| crystal | space group | system | theory | remark | result | experimental value |
|---|---|---|---|---|---|---|
| ZrTi2N3 | Immm | (010) surface, 6.6 Å film | DFT (PBE) | - | surface formation energy 1.2 J/m2 | - |
| tetragonal ordered Hf0.5Zr0.5C | P4/mmm, no. 123 | (110) surface plane, 9.3 Å film | DFT (PBE) | - | surface formation energy 1.8 J/m2 | - |
| orthorhombic perovskite BaPbO3 | - | - | MACE-MPA-0 (machine-learned potential) | - | volume 16 Å³/atom | volume = 15.44 Å³/atom (diffraction) |
| AgAsO2 | C2 | (001) surface, 18.9 Å film | PBE0@PBE | - | theoretical band gap Eg 4.2 eV | - |
| tetragonal LaAgOS | P4/nmm, no. 129 | (100) surface plane, 4.1 Å film | PBE+D3(BJ) | doubtful: it includes the strain energy of another functional's geometry | surface formation energy 0.9 J/m2 | - |
| CuGaSe2 | P-4m2 | Si substituting for Ga, 1 in 8 | DFT (PBEsol) | - | length of lattice vector a 3.943 angstrom; c lattice constant 5.543 angstrom; mean dopant–neighbour distance over the 4 closest atoms 2.374 angstrom; volume change per atom 0.275 % | - |
| tetragonal Hg2MgS2Se | I-4m2, no. 119 | (100) surface plane, 8.4 Å film | GLLB-SC | - | theoretical band gap Eg 2.1 eV | - |
| rhombohedral Sb2Se2Te | R-3m, no. 166 | neutral point defect V_Te, 35-atom cell, from the pure elements | PBE+D3(BJ) | - | E_form 1.9 eV | - |
| rhombohedral TiSn3S4Te4 | R3m, no. 160 | neutral point defect V_S (next to 3 Sn), 24-atom cell, from the pure elements | rev-vdW-DF2 | doubtful: it includes the strain energy of another functional's geometry | E_form 1.3 eV | - |
| rhombohedral PbSnSe2 | R-3m, no. 166 | - | PET-OMat-S (machine-learned potential) | - | E_form -0.5 eV per atom | - |
| monoclinic ordered GaTe0.5Se0.5 | Cm, no. 8 | - | PBE+D3(BJ) | - | electronic density of states near the Fermi level (within about 0.2 eV) 0.015 states/eV per atom | - |
| rhombohedral Pt2Bi3Sb | R-3, no. 148 | - | r2SCAN meta-GGA | - | electronic density of states near the Fermi level (within about 0.4 eV) 0.286 states/eV per atom | - |
| rhombohedral RuPdSi4 | R-3m, no. 166 | neutral point defect V_Pd, 24-atom cell, from the pure elements | rSCAN | doubtful: it includes the strain energy of another functional's geometry | E_form 1.9 eV | - |
| L12 Ni3Fe | - | (111) surface plane, 4.0 Å film | DFT (PBEsol) | - | electronic density of states near the Fermi level (within about 0.2 eV) 1.183 states/eV per atom; spin polarisation in the vicinity of the Fermi level -67.83 %; maximum site-projected spin moment 2.852 μB | - |
| rhombohedral ordered AlP0.75As0.25 | R3m, no. 160 | (11-20) surface plane, 3.9 Å film | PBE+D3 | - | ionization potential (IP) 6.2 eV | - |
| orthorhombic ZrSnS4 | Imma, no. 74 | (110) surface plane, 10.3 Å film | optB88-vdW | - | ionization potential (IP) 6.4 eV | - |
| Ta2O5 | - | (010) surface slab, about 13 Å thick, with S for the outermost O | DFT (PBEsol) | - | electronic density of states near the Fermi level (within about 0.2 eV) 0.279 states/eV per atom | - |
| rhombohedral ZrSSe | R3m, no. 160 | nanosheet, 2 layers | PBE+D3(BJ) | - | cleavage energy Ecl 0.4 J/m2 | - |
| monoclinic Al2Se3 | Cc, no. 9 | (010) surface plane, 6.7 Å film | PBEsol+D3 | doubtful: it includes the strain energy of another functional's geometry | surface formation energy 0.2 J/m2 | - |
| orthorhombic ordered Ge0.5Si0.5O2 | C222_1, no. 20 | neutral point defect F_i, 24-atom cell, from the pure elements | SevenNet-l3i5 (machine-learned potential) | - | E_form 0.0 eV | - |
| rhombohedral PtHg2GaPb2 | R-3m, no. 166 | (11-20) surface plane, 7.1 Å film | DFT (PBE) | doubtful | electronic density of states near the Fermi level (within about 0.2 eV) 0.392 states/eV per atom | - |
| HfGa | P-6m2 | (11-20) surface, 6.2 Å film | RPBE | - | electronic density of states near the Fermi level (within about 0.2 eV) 0.640 states/eV per atom | - |
| rhombohedral InAlO3 | R32, no. 155 | - | DFT (PBE) | - | length of lattice vector a 5.240 angstrom; c lattice constant 13.76 angstrom; D_calc 5.777 g cm⁻³; average nearest-neighbour interatomic distance 1.991 angstrom; avg. distance from Al to its 6 NNs 1.972 angstrom | - |
| monoclinic ordered Sn0.5Ge0.5Se0.75Te0.25 | Pm, no. 6 | nanosheet, 1 layer | PBE0@PBE | - | theoretical band gap Eg 1.5 eV | - |